{"formula": "tetragonal CuIn4Mg", "sg": "I4/mcm", "case": "Li substitutional on Mg (Li_Mg), 1/4 substitution", "xc": "HSE06", "remark": "doubtful", "density of states within about 0.4 eV of the Fermi level [states/eV per atom]": 0.282}
{"formula": "marcasite-type ruthenium dinitride", "case": "Li substitutional on Ru (Li_Ru), 1/8 substitution", "xc": "r2SCAN", "density of states within about 0.4 eV of the Fermi level [states/eV per atom]": 0.400}
{"formula": "trigonal S2Se2SnV", "sg": "P-3m1", "xc": "r2SCAN+rVV10", "density of states within about 0.4 eV of the Fermi level [states/eV per atom]": 0.316, "spin polarisation near the Fermi level [%]": 82.27, "largest spin moment on one atom [μB]": 1.372}
{"formula": "ZrTiTe3", "sg": "P-1", "xc": "r2SCAN", "density of states within about 0.4 eV of the Fermi level [states/eV per atom]": 0.631}
{"formula": "orthorhombic Cu5Pd3", "sg": "Cmmm", "case": "neutral Pd-site vacancy (V_Pd) (next to 8 Cu and 4 Pd), 32-atom supercell", "xc": "r2SCAN+D3(BJ)", "density of states within about 0.4 eV of the Fermi level [states/eV per atom]": 0.418}
{"formula": "orthorhombic Pt3Sn2", "sg": "Cmcm", "case": "neutral Pt-site vacancy (V_Pt) (9-fold site), 30-atom supercell", "xc": "HSE06", "density of states within about 0.4 eV of the Fermi level [states/eV per atom]": 0.309}
{"formula": "triclinic IrNb4Ru5", "sg": "P-1", "case": "neutral Nb-site vacancy (V_Nb) (9-fold site), 30-atom supercell", "xc": "BEEF-vdW", "density of states within about 0.4 eV of the Fermi level [states/eV per atom]": 0.777}
{"formula": "trigonal In2PSb", "sg": "P3m1", "xc": "rev-vdW-DF2", "density of states within about 0.4 eV of the Fermi level [states/eV per atom]": 0.080}
{"formula": "triclinic AlSr3Zn3", "sg": "P-1", "case": "neutral Zn on the Sr site (Zn_Sr) (7-fold site), 28-atom supercell", "xc": "r2SCAN", "density of states within about 0.4 eV of the Fermi level [states/eV per atom]": 0.611}
{"formula": "triclinic AgNiSr3", "sg": "P-1", "case": "neutral native Ag interstitial (Ag_i), 30-atom supercell", "xc": "HSE06", "density of states within about 0.4 eV of the Fermi level [states/eV per atom]": 0.638}
{"formula": "δ′-niobium mononitride", "sg": "P6_3/mmc", "xc": "r2SCAN+D3(BJ)+SOC", "density of states within about 0.4 eV of the Fermi level [states/eV per atom]": 0.187}
{"formula": "U2Ir2Sn", "sg": "P4/mbm", "case": "neutral Ir-on-Sn antisite, 30-atom cell", "xc": "LDA", "density of states within about 0.4 eV of the Fermi level [states/eV per atom]": 2.303, "spin polarisation near the Fermi level [%]": 33.35, "net spin moment of the cell [μB]": 8.575, "largest spin moment on one atom [μB]": 0.685}
{"formula": "monoclinic Co3FeScZr3", "sg": "C2/c", "xc": "r2SCAN", "density of states within about 0.4 eV of the Fermi level [states/eV per atom]": 0.517, "spin polarisation near the Fermi level [%]": 27.74, "largest spin moment on one atom [μB]": 1.376, "energy of mixing from Sc4FeCo3 and Zr4FeCo3 in the I4/mmm structure [meV/atom]": -35.55}
{"formula": "Mo3WCr9", "sg": "R3m", "xc": "PBEsol", "density of states within about 0.4 eV of the Fermi level [states/eV per atom]": 1.166, "energy of mixing from W4Cr9 and Mo4Cr9 in the R-3m structure [meV/atom]": 1.250}
{"formula": "triclinic C3Hf2Nb2", "sg": "P-1", "case": "neutral native Hf interstitial (Hf_i), 35-atom supercell", "xc": "r2SCAN+SOC", "density of states within about 0.4 eV of the Fermi level [states/eV per atom]": 0.322}
{"formula": "trigonal MoV5", "sg": "P-3m1", "case": "Nb substitutional on vanadium (Nb_V) (site 1 of 3), 1/30 substitution", "xc": "HSE06", "remark": "doubtful: it relaxed to a cell whose proportions differ from the given one's by over 8%", "density of states within about 0.4 eV of the Fermi level [states/eV per atom]": 0.899}
{"formula": "La2PTe", "sg": "R-3m", "case": "I substituting for Te, 1 in 7", "xc": "HSE12", "density of states within about 0.4 eV of the Fermi level [states/eV per atom]": 0.327}
{"formula": "Nb2CuAl3", "sg": "P63/mmc", "xc": "HSE06", "density of states within about 0.4 eV of the Fermi level [states/eV per atom]": 0.182}
{"formula": "Y6AlTe2", "sg": "P-62m", "case": "neutral Te interstitial, 27-atom cell", "xc": "PBEsol", "density of states within about 0.4 eV of the Fermi level [states/eV per atom]": 0.897}
{"formula": "xifengite (Fe5Si3)", "case": "Ir substitutional on Fe (Ir_Fe) (8-fold site), 1/20 substitution", "xc": "LDA", "density of states within about 0.4 eV of the Fermi level [states/eV per atom]": 0.951, "spin polarisation near the Fermi level [%]": -36.27, "net spin moment of the cell [μB]": 28.2, "largest spin moment on one atom [μB]": 1.751}
{"formula": "hexagonal Bi2CuZr6", "sg": "P-62m", "case": "Pb substitutional on Bi (Pb_Bi), 25% Pb doping", "xc": "MS2", "density of states within about 0.4 eV of the Fermi level [states/eV per atom]": 0.878}
{"formula": "orthorhombic MgPtSi", "sg": "Pnma", "case": "Sn substitutional on Si (Sn_Si), 1/16 substitution", "xc": "r2SCAN+D3(BJ)+SOC", "density of states within about 0.4 eV of the Fermi level [states/eV per atom]": 0.283}
{"formula": "CuAl2-type diiron boride", "observed": "ordered moment 1.9 μB (tetragonal CuAl2-type, for Fe)", "xc": "HSE06", "density of states within about 0.4 eV of the Fermi level [states/eV per atom]": 0.308, "spin polarisation near the Fermi level [%]": -23.36, "largest spin moment on one atom [μB]": 2.951}
{"formula": "cubic Nb3Ru", "sg": "Fm-3m", "xc": "MS0", "density of states within about 0.4 eV of the Fermi level [states/eV per atom]": 0.617}